Calculations on Ba3Cu2O5S2Sc2 [I4/mmm] (uniaxial strain ∥ [001]: -2.25%) with GGA-PBEsol (remark: without LO-TO splitting) yield a top zone-centre optical mode of 724 cm^-1.
Calculations on CoCuPt8 [Cmmm] with GGA-PBEsol (remark: without LO-TO splitting) yield a top zone-centre optical mode of 234 cm^-1.
Calculations on CsLiCdF6 [P312] with PET-MAD-S 1.6 (machine-learned potential) (remark: without LO-TO splitting) yield a top zone-centre optical mode of 460 cm^-1.
Calculations on BaO8SSeSr [P3m1] (+1% (10-10) biaxial strain) with r²SCAN (remark: without LO-TO splitting) yield a top zone-centre optical mode of 1157 cm^-1.
Calculations on CoTa3W2 [P4/mmm] with SG4 (remark: without LO-TO splitting) yield a top zone-centre optical mode of 216 cm^-1.
Calculations on Ru3SiZn2 [Cmmm] (same cell size and shape as Ru3Al2Si) with SevenNet-l3i5 (machine-learned potential) (remark: without LO-TO splitting) yield a top zone-centre optical mode of 314 cm^-1.
With r²SCAN, we obtain for Ir2Mg4Sc3Y [Amm2] (-1.5% (010) biaxial strain) (remark: without LO-TO splitting) a top zone-centre optical mode of 268 cm^-1.
Calculations on CuGeLu [P6_3mc] with HSE (remark: without LO-TO splitting) yield a top zone-centre optical mode of 222 cm^-1.
With r²SCAN, we obtain for In3AlN3Sb [P3m1] (remark: without LO-TO splitting) a top zone-centre optical mode of 713 cm^-1.
Calculations on In2S3 [R-3c] with r²SCAN (remark: without LO-TO splitting) yield a top zone-centre optical mode of 341 cm^-1. Experimentally, In2S3 (beta, I41/amd) has a highest zone-centre phonon of 368 cm⁻¹ (300 K, Raman).
With r²SCAN+D3(BJ)-ATM, we obtain for NiAs-type MgTe [P6_3/mmc] ([1-100], [11-20] shear strain component = +1.5%) (remark: without LO-TO splitting) a top zone-centre optical mode of 313 cm^-1.
Calculations on wurtz-stannite Cu2S4SiZn with r²SCAN+D3(BJ) (remark: without LO-TO splitting) yield a top zone-centre optical mode of 526 cm^-1.